{"formula": "Hg4OF2", "sg": "I-42d", "xc": "HSE", "calculated electronic band gap [eV]": 1.95}
{"formula": "Mn₂O₃", "sg": "R3̄", "xc": "HSE", "largest local moment [μB]": 4.08, "saturation magnetization [T]": 0.00, "ferromagnetic stabilization energy relative to the lowest competing magnetic order [meV per magnetic atom]": -53, "expt.": "Mn2O3 (Pbca): ordered moment = 3.1 μB (for Mn, 2 K, neutron powder diffraction)"}
{"formula": "Mg3BN3", "sg": "Cmcm", "xc": "r²SCAN", "net magnetization [Bohr magnetons per atom]": 0.00}
{"formula": "BeCN₂", "sg": "I4̄3m", "xc": "GGA-PBE", "V/N [Å^3/atom]": 17.3}
{"formula": "YbCoGa₅", "sg": "P4/mmm", "xc": "r²SCAN", "formation energy [eV atom⁻¹]": -0.42}
{"formula": "NpAs", "sg": "Pm3̄m", "xc": "GGA-PBE", "crystallographic density Dx [g/cc]": 12.04, "signed distance to the hull of all other phases (positive above) [meV per atom]": 150, "cohesion energy [eV atom⁻¹]": 4.62, "density of states at the Fermi level [per eV per atom]": 2.19}
{"formula": "NaBSe2", "sg": "Pmna", "xc": "r²SCAN", "V/N [Å^3/atom]": 26.1}
{"formula": "GeAs₄Te₇", "sg": "P3̄m1", "xc": "optB86b-vdW", "calculated electronic band gap [eV]": 0.17}
{"formula": "AlF3", "sg": "Pm-3m", "xc": "GGA-PBE", "formation energy [eV atom⁻¹]": -3.52, "expt.": "AlF3 (R-3c): formation enthalpy = -1510.4 kJ/mol, or -3.9136 eV/atom (single crystal, 298.15 K, fluorine combustion calorimetry)"}
{"formula": "FeBe3", "sg": "P63/mmc", "xc": "GGA-PBE", "compression modulus [GPa]": 142}
{"formula": "D019 Mg₀.₂₅Cd₀.₇₅", "sg": "P6₃/mmc", "xc": "r²SCAN", "crystallographic density Dx [g/cc]": 7.16, "signed distance to the hull of all other phases (positive above) [meV per atom]": -4, "cohesion energy [eV atom⁻¹]": 1.29, "density of states at the Fermi level [per eV per atom]": 0.28}
{"formula": "(CH₆N₃)(BF₄)", "sg": "R3m", "xc": "r2SCAN+rVV10", "V/N [Å^3/atom]": 8.6, "expt.": "volume = 9.73 Å³/atom (diffraction)"}
{"formula": "LiYF₄", "sg": "Cmcm", "xc": "r2SCAN0", "calculated minimum direct energy gap [eV]": 11.25, "crystallographic density Dx [g/cc]": 3.97, "signed distance to the hull of all other phases (positive above) [meV per atom]": 88, "expt.": "LiYF4 (I41/a): band gap = 10.48 eV; LiYF4 (tetragonal, I41/a): density = 3.99 g/cm³ (single crystal, undoped)"}
{"formula": "CsK2Pd2H3", "sg": "I4/mmm", "xc": "HSE", "calculated electronic band gap [eV]": 1.71}
{"formula": "Tl2TcF6", "sg": "P-3m1", "xc": "r2SCAN+rVV10", "largest local moment [μB]": 1.72, "saturation magnetization [T]": 0.00, "ferromagnetic stabilization energy relative to the lowest competing magnetic order [meV per magnetic atom]": -1}
{"formula": "LiMgAgSn", "sg": "F-43m", "xc": "r²SCAN", "formation energy [eV atom⁻¹]": -0.25}
{"formula": "Mg₄CoO₅", "sg": "I4/m", "case": "double counting: following, kelvin: 600", "xc": "PBEsol+DMFT at 600 K", "magnetic-ion share of the DMFT DOS at the gap edge where that share is smaller (0 if gapless or if a wide band sets the gap) [%]": 58, "DMFT average long-lived local moment per Co atom [μB]": 2.9}
{"formula": "TlBr", "sg": "R3m", "xc": "rev-vdW-DF2", "calculated electronic band gap [eV]": 2.20, "expt.": "TlBr (CsCl type, Pm-3m): band gap = 2.68 eV (indirect)"}
{"formula": "Fe₂V₄O₁₃", "sg": "P4/m", "xc": "r²SCAN", "formation energy [eV atom⁻¹]": -2.24}
{"formula": "PdSnI₆", "sg": "P3̄1c", "xc": "r2SCAN+rVV10", "calculated electronic band gap [eV]": 0.00}
{"formula": "Ni2In-type MnNiGe", "xc": "r²SCAN", "V/N [Å^3/atom]": 13.1}
{"formula": "PbBiU₄N₄", "sg": "P4/mmm", "xc": "r2SCAN+rVV10", "net magnetization [Bohr magnetons per atom]": 0.61}
{"formula": "NaLa2FeO6", "sg": "R-3", "xc": "r2SCAN+U", "crystallographic density Dx [g/cc]": 6.10, "signed distance to the hull of all other phases (positive above) [meV per atom]": 15}
{"formula": "ScZrZn₂", "sg": "Fm3̄m", "xc": "GGA-PBE", "compression modulus [GPa]": 90}